Simulation summary

molybdenum mononitride (space group P6₃/mmc, #194) was studied in PBEsol, where its volume equals 9.8 Å³/atom. Measurements on MoN (P63mc) find a volume of 10.01 Å³/atom (diffraction).
Within PBE, Pb₆SeTe₅ (space group C2/m, #12) (under biaxial strain of -1.2% in the (100) plane) is found to have a volume of 34.0 Å³/atom.
Within LAK, B2 CoGa (space group Pm-3m, #221) is found to have a volume of 12.0 Å³/atom. In experiments on it, the volume is 11.92 Å³/atom (diffraction).
Within LAK, carbon dioxide (space group P6₄22, #181) is found to have a volume of 8.1 Å³/atom. When CO2 (Pa-3) is measured, the volume is 14.82 Å³/atom (150 K, diffraction).
Within r2SCAN, trigonal Se (space group P3221) (remark: doubtful: it relaxed to a cell whose proportions differ from the given one's by over 8%) is found to have a volume of 29.0 Å³/atom. When it is measured, the volume is 27.10 Å³/atom (diffraction).
IrO₄Ta (space group P2₁/c, #14) was studied in MACE-MPA-0 (machine-learned potential), where its volume equals 10.6 Å³/atom.
Ge₂Ni₃PdSi₂ (space group Pm, #6) was studied in PET-OMat-S (machine-learned potential), where its volume equals 13.6 Å³/atom.
brownmillerite In₂O₅Sr₂ (space group Ima2, #46) was studied in SevenNet-l3i5 (machine-learned potential), where its volume equals 16.2 Å³/atom. As measured, it has a volume of 15.46 Å³/atom (diffraction).
Within PBE, InScN2 (space group I-42d) is found to have a volume of 15.3 Å³/atom.
Ag₃Ir₂LiO₆ (space group C2/m, #12) (ε_[010] = -3%, uniaxial) was studied in PBE, where its volume equals 12.9 Å³/atom. In the lab, unstrained Ag3Ir2LiO6 (C2/m) shows a volume of 12.60 Å³/atom (298 K, diffraction).
CdCl₂O₂Ti (space group Pmm2, #25) was studied in PBE+D3(BJ), where its volume equals 18.1 Å³/atom.
Within PBE, CuIn (space group P4/mmm, #123) is found to have a volume of 17.7 Å³/atom.
Zn6MoWN8 (space group Pm) was studied in PBEsol, where its volume equals 12.1 Å³/atom.
Within PBE, As₂Hf₂S (space group P-3m1, #164) is found to have a volume of 24.3 Å³/atom.
Within PBE, Ga₂GeO₇Si (space group Cm, #8) is found to have a volume of 11.5 Å³/atom.
Within r2SCAN, TiV₂ (space group Fd-3m, #227) (ε_[111] = +0.75%, uniaxial) is found to have a volume of 14.9 Å³/atom.
Within PBEsol, CoNiSi₃V (space group R3m, #160) (ε_[0001] = +3.6%, uniaxial) is found to have a volume of 13.1 Å³/atom.
AuINSc (space group R3m, #160) was studied in r2SCAN+D3(BJ), where its volume equals 18.9 Å³/atom.
ordered Cd₀.₅Hg₀.₅Se (space group P-4m2, #115) was studied in MACE-MPA-0 (machine-learned potential), where its volume equals 30.7 Å³/atom.
Within EAM (force field), FePt3Ni2 (space group P2/m) is found to have a volume of 12.7 Å³/atom.
Within AM05, KNi₂Se₂ (space group I4/mmm, #139) is found to have a volume of 19.5 Å³/atom. In the lab, it shows a volume of 20.49 Å³/atom (300 K, diffraction).
Ga3O4 (space group Fd-3m) (+0.8% uniaxial strain along [001]) was studied in PBE, where its volume equals 11.4 Å³/atom.
Within PBE+D3(BJ), B₃N₄Sc (space group P-6m2, #187) is found to have a volume of 10.6 Å³/atom.
PbHgS2 (space group P3m1) was studied in rVV10, where its volume equals 31.3 Å³/atom.
Within MEAM (force field), w-aluminum nitride (under biaxial strain of -4.5% in the (11-20) plane) is found to have a volume of 10.2 Å³/atom. Experiment gives unstrained AlN (P63mc) a volume of 10.43 Å³/atom (diffraction).
niobium phosphide (space group P-6m2, #187) was studied in PBE, where its volume equals 16.0 Å³/atom.
Within MACE-MPA-0+D3(BJ) (machine-learned potential), BaSrHf2O6 (space group R3m) is found to have a volume of 14.3 Å³/atom.
Within PBE, FeS₂Se₂Zr₂ (space group Cm, #8) (under biaxial strain of -0.5% in the (001) plane) is found to have a volume of 21.3 Å³/atom.
wurtzite indium nitride (space group P6₃mc, #186) was studied in r2SCAN, where its volume equals 15.6 Å³/atom. In experiments on it, the volume is 15.39 Å³/atom (diffraction).
Within PBEsol, GeSi5N8 (space group R-3m) (at 3 GPa) is found to have a volume of 8.6 Å³/atom.
SSb₂ (space group Cmce, #64) (under 2 GPa) was studied in SevenNet-0 (machine-learned potential), where its volume equals 25.8 Å³/atom.
Within GFN1-xTB (tight binding), Ga₃O₆Sc (space group Cm, #8) is found to have a volume of 10.3 Å³/atom.